Simulation summary

formula & symmetry & case & lab value & functional & remark & result \\
\hline
Ba$_2$AuCu intermetallic & R3m, rhombohedral & - & - & optB88-vdW & - & elastic stiffness constant C$_{13}$ 9.66 GPa; elastic stiffness constant C$_{33}$ 23.87 GPa; elastic stiffness constant C$_{44}$ 5.10 GPa; Poisson's ratio (Voigt–Reuss–Hill average) 0.312; aggregate compressional wave velocity V$_P$ 2.309 km/s; transverse sound velocity v$_t$ of the polycrystalline aggregate 1.206 km/s \\
ordered GeS$_{0.5}$Te$_{0.5}$ & Cm, monoclinic & - & - & r2SCAN0 & - & calculated band gap 1.44 eV \\
ordered Cd$_{0.2}$Zn$_{0.8}$O & R3m, rhombohedral & +3% biaxial strain in the (0001) plane, other dimensions held & - & DD-r2SCANH & - & calculated minimum vertical band gap 2.208 eV \\
ordered AlP$_{0.5}$Sb$_{0.5}$ & Pmc2$_1$, orthorhombic & - & - & MACE-MPA-0 (machine-learned potential) & - & volume per atom 24.8 Å³/atom \\
mercury phosphide HgP$_2$ & Pna2$_1$, orthorhombic & - & - & PBEsol & - & B$_0$ 65 GPa \\
tetragonal tungsten(VI) oxide & P4/ncc, tetragonal & - & WO3 (P21/c): band gap 2.7 eV (indirect) & HSE06 & - & calculated band gap 2.03 eV \\
Au$_3$Na$_2$KSbP & R3m, rhombohedral & +0.8% biaxial strain in the (0001) plane & - & PET-OMat-S (machine-learned potential) & - & volume per atom 26.0 Å³/atom \\
YPd$_7$ intermetallic & Fm$\bar{3}$m, cubic & - & - & SG4 & - & Poisson's ratio (Voigt–Reuss–Hill average) 0.352; aggregate compressional wave velocity V$_P$ 4.693 km/s; transverse sound velocity v$_t$ of the polycrystalline aggregate 2.243 km/s; Debye characteristic temperature from elastic data 300.9 K \\
monoclinic aluminium niobate & C2/m, monoclinic & -1.5% uniaxial strain along [010] & - & PBE0+SOC & - & calculated band gap 5.94 eV \\
ordered Rb$_{0.5}$Cs$_{0.5}$Br & R$\bar{3}$m, rhombohedral & - & - & r²SCAN & - & static dielectric constant ε$_0$ 5.0 \\
magnesium germanium phosphide & I$\bar{4}$2d, tetragonal & - & MgGeP2 (sphalerite, F-43m): band gap 2.0 eV & LDA & - & calculated band gap 1.26 eV \\
zinc cadmium telluride ZnCd$_2$Te$_3$ & Cmc2$_1$, orthorhombic & - & - & bond-order (force field) & - & B$_0$ 42 GPa \\
LaNiBi intermetallic & P6$_3$/mmc, hexagonal & - & - & PBEsol & - & elastic stiffness constant C$_{33}$ 88.30 GPa; elastic stiffness constant C$_{44}$ 41.14 GPa; Poisson's ratio (Voigt–Reuss–Hill average) 0.363; aggregate compressional wave velocity V$_P$ 3.474 km/s; transverse sound velocity v$_t$ of the polycrystalline aggregate 1.610 km/s; Debye characteristic temperature from elastic data 186.9 K \\
C15 Co$_2$Nb & - & +1% uniaxial strain along [111] & unstrained Co2Nb (Fd-3m): volume 12.95 Å³/atom (diffraction) & PBEsol & - & volume per atom 12.3 Å³/atom \\
lanthanum yttrium copper silicide LaYCu$_2$Si$_2$ & P$\bar{3}$m1, trigonal & - & - & r²SCAN & - & density of states within about 0.2 eV of the Fermi energy 0.329 states/eV per atom; isotropically averaged Drude plasma energy 2.567 eV; in-plane Drude plasma frequency 2.904 eV; Drude plasma energy ħω_p along the c axis 1.705 eV; directionally averaged resistivity–mean free path product 34.15 10⁻¹⁶ Ω m²; in-plane ρλ product 28.63 10⁻¹⁶ Ω m² \\
CuAl7 & Fm-3m & - & - & rev-vdW-DF2 & - & density of states within about 0.2 eV of the Fermi energy 0.293 states/eV per atom \\
Sr4SnS5 & R-3m & - & - & PBEsol0 & without LO-TO splitting & maximum zone-center phonon frequency (no LO-TO splitting) 285 1/cm \\
strontium calcium oxide Sr$_2$CaO$_3$ & P$\bar{3}$m1, trigonal & +1% biaxial strain in the (0001) plane & - & PET-OMat-S (machine-learned potential) & without LO-TO splitting & maximum zone-center phonon frequency (no LO-TO splitting) 441 1/cm \\
YCu$_4$Zn$_2$ intermetallic & I4/mmm, tetragonal & +2.25% biaxial strain in the (001) plane, other dimensions held & - & PBEsol & - & lowest zone-centre optic mode frequency (negative when imaginary) 91.65 1/cm \\
ZrFe$_5$ intermetallic & F$\bar{4}$3m, cubic & - & - & HSE06 & - & calculated band gap 0.00 eV \\
Cr3Si-type RhNb$_3$ & - & -0.5% uniaxial strain along [110] & - & HSE06 & - & density of states within about 0.2 eV of the Fermi energy 0.388 states/eV per atom; E(ε) − E(0) 0.312 meV atom⁻¹; tension-positive uniaxial stress -1.194 GPa \\
InAl2N3 & P-3m1 & at 3 GPa & - & PET-MAD-S 1.6 (machine-learned potential) & - & volume per atom 9.6 Å³/atom \\
hafnium silicide Hf$_3$Si$_2$ & P4/mbm, tetragonal & +0.5% biaxial strain in the (001) plane & - & WC & - & density of states within about 0.2 eV of the Fermi energy 0.728 states/eV per atom \\
barium gallium nitride BaGaN & P4/nmm, tetragonal & - & - & r²SCAN & - & ρλ along the c-axis 70.24 10⁻¹⁶ Ω m² \\